{"compound": "WC-type MoC", "system": "under biaxial strain of +2% in the (10-10) plane", "method": "HSE06 hybrid DFT", "remark": "without LO-TO splitting", "ω_max(Γ) [cm^-1]": 600}
{"compound": "ZrMnCoGe", "space_group": "#216", "system": "under biaxial strain of -3% in the (001) plane", "method": "HSE06 hybrid DFT", "remark": "without LO-TO splitting", "ω_max(Γ) [cm^-1]": 304}
{"compound": "CuNbO3", "space_group": "#12", "method": "r2SCAN meta-GGA", "remark": "without LO-TO splitting", "ω_max(Γ) [cm^-1]": 884}
{"compound": "Al2TaC3", "space_group": "#164", "system": "under biaxial strain of -1% in the (10-10) plane", "method": "GGA-PBEsol", "remark": "without LO-TO splitting", "ω_max(Γ) [cm^-1]": 679}
{"compound": "ScPt2Ni", "space_group": "#123", "method": "SevenNet-l3i5 (machine-learned potential)", "remark": "without LO-TO splitting", "ω_max(Γ) [cm^-1]": 267}
{"compound": "LaTaPO", "space_group": "P4/nmm", "method": "GGA-PBEsol", "remark": "without LO-TO splitting", "ω_max(Γ) [cm^-1]": 452}
{"compound": "monoclinic H2CdO2", "system": "under biaxial strain of +2% in the (001) plane", "method": "GGA-PBEsol", "remark": "without LO-TO splitting", "ω_max(Γ) [cm^-1]": 3640, "observed": "unstrained H2CdO2 (P-3m1): highest zone-centre phonon = 3607 cm⁻¹ (powder, infrared absorption)"}
{"compound": "In2O3", "space_group": "#194", "system": "P = 4 GPa", "method": "LC-ωPBE+SOC", "remark": "without LO-TO splitting", "ω_max(Γ) [cm^-1]": 664, "observed": "In2O3 (cubic bixbyite, Ia-3) at ambient pressure: highest zone-centre phonon = 636.2 cm⁻¹ (single crystal, 10 K, Raman spectroscopy)"}
{"compound": "CaCuAl4Ge2", "space_group": "#166", "method": "r2SCAN meta-GGA", "remark": "without LO-TO splitting", "ω_max(Γ) [cm^-1]": 316}
{"compound": "CaSnTe2", "space_group": "P4/mmm", "method": "r2SCAN meta-GGA", "remark": "without LO-TO splitting", "ω_max(Γ) [cm^-1]": 169}
{"compound": "ordered Ga0.5Al0.5As0.25Sb0.75", "space_group": "#160", "system": "lattice parameters set to Ga2Al2PSb3 values", "method": "GGA-PBEsol", "remark": "without LO-TO splitting", "ω_max(Γ) [cm^-1]": 362}
{"compound": "Ti", "space_group": "P6/mmm", "method": "PET-MAD-S 1.6 (machine-learned potential)", "remark": "without LO-TO splitting", "ω_max(Γ) [cm^-1]": 219}
{"compound": "Al4NPAs2", "space_group": "Amm2", "method": "GGA-PBEsol", "remark": "without LO-TO splitting", "ω_max(Γ) [cm^-1]": 546}
{"compound": "ordered Sr0.5Ca0.5IrFeSi2", "space_group": "#21", "method": "PET-OMat-S (machine-learned potential)", "remark": "without LO-TO splitting", "ω_max(Γ) [cm^-1]": 432}
{"compound": "ZnCrF6", "space_group": "#148", "system": "uniaxial strain ∥ [0001]: +1.2%", "method": "r2SCAN meta-GGA", "remark": "without LO-TO splitting", "ω_max(Γ) [cm^-1]": 642}
{"compound": "CsH2As", "space_group": "#5", "method": "r2SCAN meta-GGA", "remark": "without LO-TO splitting", "ω_max(Γ) [cm^-1]": 2051}